Computed values

With HSE06, we obtain for InAl3As2Sb2 [R3m] a formation energy of -0.37 eV per atom.

With MACE-MPA-0 (machine-learned potential), we obtain for PtPdSi [F-43m] a formation energy of -0.70 eV per atom.

With OFR2, we obtain for HfTi2O [Cmmm] a formation energy of -1.52 eV per atom.

Calculations on RuCuAl [P4/nmm] with vdW-DF-cx (remark: doubtful: it includes the strain energy of another functional's geometry) yield a formation energy of -0.26 eV per atom.

Calculations on InB2AsSb2 [P3m1] with HSE06 yield a formation energy of 0.26 eV per atom.

Calculations on ordered Ta0.5Nb0.5PtS3Se [Cm] with rev-vdW-DF2 (remark: doubtful: it includes the strain energy of another functional's geometry) yield a formation energy of -0.70 eV per atom.

With AM05, we obtain for Zr2TaN3 [Immm] (remark: doubtful: it includes the strain energy of another functional's geometry) a formation energy of -1.57 eV per atom.

With MACE-MPA-0 (machine-learned potential), we obtain for In3BP3As [Cm] a formation energy of -0.01 eV per atom.

Calculations on GaN [P42/mnm] with RPA@r2SCAN yield a formation energy of -0.58 eV per atom. When GaN (P63mc) is measured, the formation enthalpy is -160 kJ/mol (298 K, thermochemical tables).

With LDA, we obtain for LiSnSb [P3m1] a formation energy of -0.20 eV per atom.

Calculations on HfZr2WN4 [Pmm2] with MS-B86bl (remark: doubtful: it includes the strain energy of another functional's geometry) yield a formation energy of -1.15 eV per atom.

Calculations on GaAlB2As4 [Pm] with r2SCAN yield a formation energy of -0.08 eV per atom.

With vdW-DF3-opt1, we obtain for GaAl3N3As [R3m] a formation energy of -0.82 eV per atom.

With RPA@r2SCAN, we obtain for Nb3Ir [Pm-3n] a formation energy of -0.45 eV per atom.

With HSE06, we obtain for BeCdGe2As4 [I-42m] a formation energy of -0.16 eV per atom.

With LDA, we obtain for Na2InBiI6 [R3] (remark: doubtful: it includes the strain energy of another functional's geometry) a formation energy of -1.03 eV per atom.

With TPSS, we obtain for chalcopyrite BeSiN2 a formation energy of -1.30 eV per atom.

Calculations on TaNb2N [Cmmm] with HSE06 yield a formation energy of -0.66 eV per atom.

With BEEF-vdW, we obtain for MgAg2SnS4 [I-4] a formation energy of -0.62 eV per atom.

Calculations on WSTe [P-6m2] with SevenNet-0 (machine-learned potential) (remark: doubtful: it includes the strain energy of another functional's geometry) yield a formation energy of -0.43 eV per atom.

With SevenNet-l3i5 (machine-learned potential), we obtain for FeIr7 [Fm-3m] (remark: not the ground state) a formation energy of -0.03 eV per atom.

Calculations on TiMo3 [Immm] with HSE06 (remark: doubtful: it includes the strain energy of another functional's geometry) yield a formation energy of -0.12 eV per atom.

Calculations on La6As2PSb3 [C2/m] with r2SCAN yield a formation energy of -1.67 eV per atom.

Calculations on AgVGe [P4/nmm] with HSE06 yield a formation energy of 0.08 eV per atom.

With PET-OMAD-S+D3(BJ) (machine-learned potential), we obtain for alpha-P4S5 a formation energy of -0.23 eV per atom. In the lab, P4S5 (P21) shows a formation enthalpy of -72.8 kcal/mol (298 K).

With HSE06, we obtain for GaNbO4 [Pnc2] (remark: doubtful: it includes the strain energy of another functional's geometry) a formation energy of -2.44 eV per atom.

Calculations on Zr2PtPdSi2 [P-6m2] with PET-OMAD-S (machine-learned potential) yield a formation energy of -0.97 eV per atom.

Calculations on HgAs2 [Fmmm] with PET-OMat-S (machine-learned potential) yield a formation energy of 0.27 eV per atom.

With r2SCAN, we obtain for TiMoVCrC2 [P4mm] a formation energy of -0.41 eV per atom.

Calculations on Nb2Zn [P4/nmm] with HSE06 yield a formation energy of 0.09 eV per atom.

With r2SCAN, we obtain for Na6O2S [P-31m] a formation energy of -1.26 eV per atom.

Calculations on ZrAgSn [P63mc] with MS-PBEl yield a formation energy of -0.40 eV per atom.